| Compound | Symmetry | Case | lab value | Theory | Result |
|---|---|---|---|---|---|
| SrLa2AlO | P4/mmm | - | - | DFT (r2SCAN) | lattice constant a 5.064 Å; lattice constant c 5.081 Å |
| CdCN<sub>2</sub> (cadmium cyanamide) | No. 166 | vanadium on the cadmium site, 6.25% V | - | hybrid DFT (HSE06) | lattice constant a 3.551 Å; lattice constant c 14.47 Å; mean distance from the doped site to its 6 nearest neighbours 2.241 Å; change in volume per atom -1.144 % |
| Rb<sub>2</sub>NaTlF<sub>6</sub> | No. 225 | - | a = 8.793 Å (cubic elpasolite) | DFT (r2SCAN) | lattice constant a 8.795 Å |
| ordered In<sub>0.5</sub>Ga<sub>0.5</sub>Se | No. 160 | - | - | r2SCAN+D3(BJ) | lattice constant a 3.885 Å; lattice constant c 49.46 Å |
| Ca2AuZn4Si3 | P-4m2 | - | - | DFT (r2SCAN) | lattice constant a 4.102 Å; lattice constant c 10.75 Å |
| Na<sub>2</sub>TaVSe<sub>4</sub> | No. 187 | - | - | DFT (r2SCAN) | lattice constant a 3.507 Å; lattice constant c 14.75 Å; density 6.275 g/cm³; mean distance to the nearest neighbour 2.658 Å; shortest distance between two atoms 2.535 Å |
| Zr<sub>4</sub>CoAg<sub>3</sub> | No. 123 | - | - | DFT (r2SCAN) | lattice constant a 3.080 Å; lattice constant c 15.99 Å; density 8.177 g/cm³; mean distance to the nearest neighbour 2.916 Å; mean distance from Zr to its 12 nearest neighbours 3.000 Å |
| NaAuC<sub>2</sub> | No. 123 | - | - | DFT (PBEsol) | lattice constant a 3.717 Å; lattice constant c 5.185 Å; density 5.655 g/cm³; mean distance to the nearest neighbour 1.791 Å; mean distance from Na to its 8 nearest neighbours 2.701 Å |
| Nb<sub>4</sub>AlC<sub>3</sub> | No. 194 | phosphorus on the carbon site (site 1 of 2), 16.7% P | - | DFT (r2SCAN) | lattice constant a 3.183 Å; lattice constant c 24.88 Å; mean distance from the doped site to its 6 nearest neighbours 2.587 Å; change in volume per atom 5.112 % |
| NiAl<sub>2</sub>O<sub>4</sub> (nickel aluminate) | No. 141 | chlorine on the oxygen site, 1 in 16 | - | DFT (PBEsol) | lattice constant a 5.807 Å; lattice constant c 8.079 Å; mean distance from the doped site to its 4 nearest neighbours 2.347 Å; change in volume per atom 3.660 % |
| L12 AuCu<sub>3</sub> | - | tungsten on the copper site, 1 in 24 | - | DFT (r2SCAN) | lattice constant a 3.752 Å; mean distance from the doped site to its 12 nearest neighbours 2.668 Å; change in volume per atom 1.194 % |
| In<sub>3</sub>Ga<sub>3</sub>As<sub>4</sub>Sb<sub>2</sub> | No. 25 | - | - | DFT (r2SCAN) | lattice constant a 4.264 Å; lattice constant b 4.267 Å; lattice constant c 18.21 Å |
| AgCu<sub>2</sub> | No. 227 | - | - | DFT (r2SCAN) | lattice constant a 6.876 Å |
| Ga<sub>4</sub>Al<sub>2</sub>P<sub>3</sub>As<sub>3</sub> | No. 115 | selenium on the phosphorus site (next to 4 Ga), 8.33% Se | - | DFT (r2SCAN) | lattice constant a 3.959 Å; lattice constant c 16.63 Å; mean distance from the doped site to its 4 nearest neighbours 2.544 Å; change in volume per atom 0.859 % |
| Co3InN | Pm-3m | Bi substituting for In, 1 in 7 | - | DFT (r2SCAN) | lattice constant a 3.836 Å; mean distance from the doped site to its 12 nearest neighbours 2.746 Å; change in volume per atom 1.131 % |
| 2H-aluminum nitride | - | gold on the aluminum site, 1 in 36 | - | DFT (r2SCAN) | lattice constant a 3.119 Å; lattice constant c 5.002 Å; mean distance from the doped site to its 4 nearest neighbours 2.159 Å; change in volume per atom 1.262 % |
| Y<sub>2</sub>VPO<sub>8</sub> | No. 119 | germanium on the phosphorus site, 1 in 4 | - | DFT (r2SCAN) | lattice constant a 7.052 Å; lattice constant c 6.204 Å; mean distance from the doped site to its 4 nearest neighbours 1.749 Å; change in volume per atom 1.458 % |
| YGaAl2 | P4/mmm | In substituting for Al, 1 in 16 | - | DFT (r2SCAN) | lattice constant a 4.236 Å; lattice constant c 4.302 Å; mean distance from the doped site to its 12 nearest neighbours 3.076 Å; change in volume per atom 1.495 % |
| CePd2Al3 | P6/mmm, no. 191 | - | a = 5.452, c = 4.213 Å (diffraction) | DFT (PBEsol) | lattice constant a 5.381 Å; lattice constant c 4.202 Å |
| BaMg<sub>6</sub>Ga<sub>4</sub> | No. 187 | - | - | DFT (r2SCAN) | lattice constant a 7.934 Å; lattice constant c 4.479 Å |
| IrO2 | Pa-3 | H substituting for O, 1 in 16 | - | DFT (r2SCAN) | lattice constant a 4.869 Å; mean distance from the doped site to its 3 nearest neighbours 1.946 Å; change in volume per atom -0.705 % |
| ZrSnSe4 | I-4 | - | - | DFT (r2SCAN) | lattice constant a 6.027 Å; lattice constant c 10.89 Å |
| BaSi2 | P4332 | Sc substituting for Ba, 1 in 8 | - | DFT (PBEsol) | lattice constant a 6.587 Å; mean distance from the doped site to its 8 nearest neighbours 3.114 Å; change in volume per atom -3.387 % |
| BaZnOS (barium zinc oxysulfide) | No. 156 | nitrogen on the oxygen site, 1 in 9 | - | DFT (r2SCAN) | lattice constant a 4.024 Å; lattice constant c 6.139 Å; mean distance from the doped site to its nearest neighbour 1.898 Å; change in volume per atom 0.372 % |
| ordered Ag<sub>2</sub>Al<sub>0.5</sub>Ga<sub>0.5</sub> | No. 26 | - | - | DFT (r2SCAN) | lattice constant a 3.013 Å; lattice constant b 9.508 Å; lattice constant c 6.990 Å; density 8.761 g/cm³; mean distance to the nearest neighbour 2.719 Å; mean distance from Ag to its 12 nearest neighbours 2.901 Å |
| rock salt hafnium carbide | - | aluminum on the hafnium site, 1 in 16 | - | DFT (PBEsol) | lattice constant a 4.593 Å; mean distance from the doped site to its 6 nearest neighbours 2.282 Å; change in volume per atom -0.915 % |
| GeSb<sub>4</sub>Se<sub>7</sub> | No. 164 | bromine on the selenium site (site 3 of 4), 1 in 28 | - | r2SCAN+rVV10 | lattice constant a 4.040 Å; lattice constant c 22.63 Å; mean distance from the doped site to its 3 nearest neighbours 3.022 Å; change in volume per atom 1.591 % |
| ZrSSe | No. 156 | arsenic on the selenium site (site 4 of 4), 25% As | - | r2SCAN+D3(BJ) | lattice constant a 3.692 Å; lattice constant c 24.14 Å; mean distance from the doped site to its 3 nearest neighbours 2.747 Å; change in volume per atom -1.541 % |
| K<sub>3</sub>BiAs<sub>6</sub>Se<sub>12</sub> | No. 147 | - | a = 9.748, c = 7.652 Å (single crystal) | DFT (r2SCAN) | lattice constant a 9.844 Å; lattice constant c 7.894 Å |
| ThSnI<sub>6</sub> | No. 163 | - | - | DFT (r2SCAN) | lattice constant a 7.688 Å; lattice constant c 14.16 Å |
| W<sub>3</sub>VS<sub>5</sub>Se<sub>3</sub> | No. 156 | - | - | rVV10 | lattice constant a 3.264 Å; lattice constant c 25.31 Å |
| TiNi<sub>5</sub>As | No. 123 | - | - | DFT (r2SCAN) | lattice constant a 3.617 Å; lattice constant c 6.541 Å |